Calculated properties

B20 manganese silicide(001) (4.5 Å thick layer) was studied in GGA-PBEsol, where its net magnetic moment equals 1.1 μB per atom. Within PBE+D3(BJ), As substituting for Se in InGaSSe [R3m] (1 in 7) is found to have a lattice constant a of 3.842 Å, a lattice constant c of 23.51 Å, a mean distance from the doped site to its 3 nearest neighbours of 2.443 Å and a change in volume per atom of -0.829 %. Within PET-OMAD-S (machine-learned potential), the (11-20) surface of Si2CGe [P3m1] (5.2 Å film) is found to have a surface energy of 0.8 J/m². Ag substituting for Sr in SrCu2O2 [Fddd] (1 in 6) was studied in LAK (remark: doubtful: it includes the strain energy of another functional's geometry), where its substitution energy equals 5.0 eV. A neutral single vacancy (V_Ge) (site 2 of 2) in 4H-germanium (32-atom cell, chemical potentials of the pure elements) was studied in Tersoff (force field), where its formation energy equals 3.6 eV. A neutral Pt vacancy (V_Pt) in HfPtSi2 [Pmn2_1] (periodic cell with 32 atoms) was studied in GGA-PBEsol, where its density of states within about 0.4 eV of the Fermi level equals 0.360 states/eV per atom. The (110) surface of zinc-blende InP [F-43m] (4.2 Å film) was studied in DFT-LDA, where its electron affinity equals 3.8 eV. Experiment gives it an electron affinity of 4.38 eV (single crystal, (110) face, photoelectric threshold minus gap). Within GGA-PBEsol, ordered Sc0.8Al0.2N [I4/mmm] is found to have a shear modulus (Hill average) of 165.6 GPa, a Young's modulus (Hill average) of 395.5 GPa, an elastic constant C11 of 438.3 GPa, an elastic constant C12 of 82.67 GPa, an elastic constant C13 of 119.0 GPa and an elastic constant C33 of 421.1 GPa. Substitutional Br on the S site (Br_S) (site 4 of 5) in TaSn2S5Se [P3m1] (1 in every 20 substituted) was studied in GGA-PBE, where its density of states within about 0.4 eV of the Fermi level equals 0.205 states/eV per atom. The (110) surface plane of orthorhombic tridymite (silicon(IV) oxide) [C222_1] (8.8 Å thick layer) was studied in HSE06@PBE, where its calculated smallest direct gap equals 4.428 eV. Experimentally, bulk SiO2 (P42/mnm) has an optical gap of 8.75 eV (single crystal, 290 K, optical absorption threshold). S (elemental sulfur) [Pm-3m] was studied in r²SCAN, where its calculated band gap equals 0.0 eV. In experiments on S (Fddd), the band gap is 2.65 eV (298 K). Within HSE06@PBE, Mo3SSe3Te2 [Cm] is found to have a calculated smallest direct gap of 1.674 eV. A slab model of the (001) surface of FeB (iron monoboride) (thickness ≈ 7 Å, Ga substituted for the outermost B) was studied in PW91, where its net magnetic moment equals 0.7 μB per atom. Within GGA-PBEsol, ordered YSc0.5Al0.5N2(11-20) [R3m] (4.9 Å thick layer) is found to have an electron affinity of 3.0 eV. Within r²SCAN+rVV10, a free-standing 2D crystal of MnCl3 (manganic chloride) [P3_212] (number of layers: 1) (remark: not the ground state) is found to have a largest spin moment on one atom of 3.592 μB. Within GGA-PBE, LiScCoH5 [P4/nmm] is found to have a lattice constant a of 4.512 Å and a lattice constant c of 6.564 Å. Within GGA-PBE, diamond cubic elemental silicon(110) (H-capped slab of thickness 9.6 Å) is found to have an ionization potential of 4.7 eV. Within GGA-PBEsol, beta-trisilicon tetranitride(0001) [P6_3/m] (5.8 Å thick layer) is found to have an ionization potential of 6.2 eV. Ti substituting for Ta in TaTe4 [C2/c] (1 in 6) was studied in GGA-PBE, where its substitution energy equals -1.0 eV. Within optB88-vdW, a free-standing 2D crystal of ordered Hf0.25Zr0.75S2 [P-3m1] (number of layers: 1) is found to have an electron affinity of 5.4 eV. SnSi5Ge6 [Pmm2] was studied in r²SCAN, where its calculated widest gap near the Fermi level equals 0.428 eV and its calculated gap between filled and empty levels equals 0.428 eV. The (11-20) surface of Li5TlIn [R3m] (11.4 Å film) was studied in DFT-LDA, where its work function equals 3.7 eV. Within r²SCAN, Cs2MoTlF6(110) [Fm-3m] (6.8 Å thick layer) is found to have a mean distance to the nearest neighbour of 2.272 Å, a distance between the film's outermost nuclei of 5.135 Å and a shortest distance between two atoms of 2.010 Å. Substitutional Ag on the Mg site (Ag_Mg) in cubic dimagnesium germanide (1 in every 32 substituted) was studied in GGA-PBEsol (remark: doubtful), where its substitution energy equals 0.6 eV.